At the vdW-DF-C09 level, D023 Pd3Mn [I4/mmm] (remark: not the ground state) shows a net magnetic moment μ of 1.13 μ_B/atom.

According to r²SCAN, ordered LaNiSn0.5Si0.5As [P4mm] ((001) biaxial strain, ε = +0.5%) has a strain component in the direction normal to (001) of -0.454 %.

At the GFN1-xTB (tight binding) level, WSSe [P3m1] (remark: doubtful: it relaxed to a cell whose proportions differ from the given one's by over 8%) shows a calculated Eg of 0.74 eV. In experiments on WSSe (P3m1), the optical gap is 1.9 eV (film, 1 layer, 0 K, photoluminescence).

At the PET-OMat-S (machine-learned potential) level, ordered Mg0.75Cd0.25S [P-43m] shows an E_form of -1.23 eV/atom.

At the r²SCAN-L level, Cu3Rh2Mo3 [R32] (remark: doubtful: it includes the strain energy of another functional's geometry) shows an E_form of 0.17 eV/atom.

At the HSE06 level, Al2Ga5As5Sb2 [R3m] shows a calculated minimum vertical band gap of 0.400 eV.

At the r²SCAN level, CuPt9Cr2 [P4/mmm] shows a net magnetic moment μ of 0.47 μ_B/atom.

At the HSE06 level, ZnCoTa2 [P4/mmm] shows a stiffness matrix element C13 of 138.4 GPa, a stiffness matrix element C33 of 218.3 GPa, a stiffness matrix element C44 of 120.1 GPa, a polycrystalline Poisson's ratio ν (Hill average) of 0.327, a polycrystalline longitudinal sound velocity of 4.565 km/s and a speed of sound (shear waves, polycrystal) of 2.312 km/s.

At the LDA level, TiSOCl6 [P-1] ((001) biaxial strain, ε = -3%) shows a calculated minimum vertical band gap of 2.278 eV.

At the LDA level, CaSbTe2F [P4/nmm] (using the CaSbSe2F cell parameters) shows a calculated Eg of 0.00 eV.

At the OFR2 level, PtCoMn2 [P4/mmm] (remark: doubtful) shows a mean Fermi velocity ⟨vF⟩ of 3.810 10⁵ m/s.

At the PBEsol level, Ni2PtCo5 [I4/mmm] shows a density of states within about 0.2 eV of the Fermi energy of 1.108 states/eV per atom, a spin polarisation of the electronic states near the Fermi level of -71.47 % and a largest on-site spin moment of 1.723 μB.